{"compound": "NbN", "space_group": "I41md", "method": "PBEsol", "remark": "without LO-TO splitting", "highest phonon wavenumber at q = 0 (without LO–TO splitting) [cm^-1]": 587}
{"compound": "MnFeCoNi", "space_group": "P2/m", "method": "MEAM (force field)", "remark": "without LO-TO splitting", "highest phonon wavenumber at q = 0 (without LO–TO splitting) [cm^-1]": 285}
{"compound": "rock-salt TiN", "space_group": "Fm-3m", "system": "+1% uniaxial strain along [110]", "method": "PET-OMAD-S (machine-learned potential)", "remark": "without LO-TO splitting", "highest phonon wavenumber at q = 0 (without LO–TO splitting) [cm^-1]": 539}
{"compound": "Pt3Cd3Sn2", "space_group": "Pm", "method": "MACE-MPA-0 (machine-learned potential)", "remark": "doubtful: it relaxed to a cell whose proportions differ from the given one's by over 8%; without LO-TO splitting", "highest phonon wavenumber at q = 0 (without LO–TO splitting) [cm^-1]": 170}
{"compound": "hafnium dioxide (HfO2)", "space_group": "P42/nmc", "system": "+2% biaxial strain in the (001) plane, other dimensions held", "method": "PBE", "remark": "without LO-TO splitting", "highest phonon wavenumber at q = 0 (without LO–TO splitting) [cm^-1]": 614, "observed": "unstrained HfO2 (P21/c): highest zone-centre phonon = 773 cm⁻¹ (Raman scattering)"}
{"compound": "Ga6PN5", "space_group": "P31m", "system": "+1% biaxial strain in the (0001) plane", "method": "PBEsol", "remark": "without LO-TO splitting", "highest phonon wavenumber at q = 0 (without LO–TO splitting) [cm^-1]": 633}
{"compound": "tetragonal zirconium oxide sulfide", "space_group": "P4/nmm", "system": "+3% uniaxial strain along [110], other dimensions held", "method": "PBEsol", "remark": "without LO-TO splitting", "highest phonon wavenumber at q = 0 (without LO–TO splitting) [cm^-1]": 563}
{"compound": "theta-aluminium oxide", "system": "-1% uniaxial strain along [001]", "method": "PBEsol", "remark": "without LO-TO splitting", "highest phonon wavenumber at q = 0 (without LO–TO splitting) [cm^-1]": 831, "observed": "unstrained Al2O3 (corundum, R-3c): highest zone-centre phonon = 751 cm⁻¹ (ceramic, Raman backscattering)"}
{"compound": "SiGe", "space_group": "R3m", "system": "-0.5% biaxial strain in the (0001) plane", "method": "PBEsol", "remark": "without LO-TO splitting", "highest phonon wavenumber at q = 0 (without LO–TO splitting) [cm^-1]": 467, "observed": "Si0.5Ge0.5 (diamond-type random alloy, Fd-3m): highest zone-centre phonon = 490 cm⁻¹ (film, 300 K, Raman scattering)"}
{"compound": "Sn3Ge8C", "space_group": "Pm", "method": "PET-OMat-S (machine-learned potential)", "remark": "without LO-TO splitting", "highest phonon wavenumber at q = 0 (without LO–TO splitting) [cm^-1]": 533}
{"compound": "NdRh3C", "space_group": "Pm-3m", "method": "SevenNet-l3i5 (machine-learned potential)", "remark": "without LO-TO splitting", "highest phonon wavenumber at q = 0 (without LO–TO splitting) [cm^-1]": 299}
{"compound": "B2 CuPd", "system": "+2% biaxial strain in the (001) plane, other dimensions held", "method": "PBEsol", "remark": "without LO-TO splitting", "highest phonon wavenumber at q = 0 (without LO–TO splitting) [cm^-1]": 205}
{"compound": "TiRuIrAl", "space_group": "P4mm", "system": "+3% uniaxial strain along [001], other dimensions held", "method": "PET-MAD-S 1.6 (machine-learned potential)", "remark": "without LO-TO splitting", "highest phonon wavenumber at q = 0 (without LO–TO splitting) [cm^-1]": 394}
{"compound": "TiWSi4", "space_group": "Cmmm", "method": "MACE-MPA-0 (machine-learned potential)", "remark": "without LO-TO splitting", "highest phonon wavenumber at q = 0 (without LO–TO splitting) [cm^-1]": 398}
{"compound": "indium(I) oxide (In2O)", "space_group": "Pn-3m", "method": "WC", "remark": "without LO-TO splitting", "highest phonon wavenumber at q = 0 (without LO–TO splitting) [cm^-1]": 320}
{"compound": "fluorite MgF2", "space_group": "Fm-3m", "method": "RPBE", "remark": "without LO-TO splitting", "highest phonon wavenumber at q = 0 (without LO–TO splitting) [cm^-1]": 372, "observed": "MgF2 (rutile, P42/mnm): highest zone-centre phonon = 511.2 cm⁻¹ (single crystal, 300 K, Raman spectroscopy)"}